First-principles data

With r²SCAN, we obtain for Cr5Si (131) [#65] a work function of 4.74 eV.
With HSE06+D3, we obtain for GaMg2CuSe4 [#121] a computed band gap of 2.40 eV.
Calculations on Y7GaCr8Te8O48 [P-1] with r2SCAN+U yield a density of 5.55 g/cm³ and an energy above competing phases of 24 meV/atom.
Calculations on TaCsB2O6 [#31] with r²SCAN yield an energy of formation of -2.79 eV per atom.
With r²SCAN, we obtain for the (114) surface of Cu7HgIn8Te16 [I-4] a surface energy of 0.30 J/m².
With r²SCAN, we obtain for Cd2SeS (100) [#115] a surface energy of 0.41 J/m².
With r²SCAN, we obtain for Ir6Th2B (311) [#225] a work function of 4.04 eV.
With HSE06, we obtain for half-Heusler ZnLiAs [#216] a computed band gap of 1.51 eV. When it is measured, the band gap is 1.5 eV (direct).
With r²SCAN, we obtain for CrNi3Te4 [#215] a volume of 22.7 Å³ per atom.
With r²SCAN, we obtain for AlCu6Li3 [#11] a volume of 12.4 Å³ per atom.
With r²SCAN, we obtain for Fe5Si2B [#140] an energy of the cheapest swap of two unlike atoms of 0.61 eV.
With r²SCAN, we obtain for Zn56Mg7SrO64 [#8] a net moment of 0.00 μB per atom.
With r2SCAN+rVV10, we obtain for NaCl-type LuS a volume of 19.1 Å³ per atom. In the lab, it shows a volume of 18.85 Å³/atom (diffraction).
With the study of a defect (r2SCAN, against HSE06's band edges), we obtain for the point defect S_i in TaZn2N3 [#36] a defect's formation energy in mid-gap, under the growth that favours it of 4.85 eV and an interstitial's formation energy in mid-gap, from its element of 2.88 eV.
With r²SCAN, we obtain for Mg7Ca2 [#166] a volume of 27.1 Å³ per atom.
Calculations on sulfospurrite (Ca5Si2O12S) with an estimate of Ce³⁺'s light (r2SCAN+U ΔSCF and a learned potential's force constants) yield an estimated Stokes shift of Ce³⁺ of 0.32 eV and an estimated width of each of Ce³⁺'s two emission bands at 300 K of 229 meV.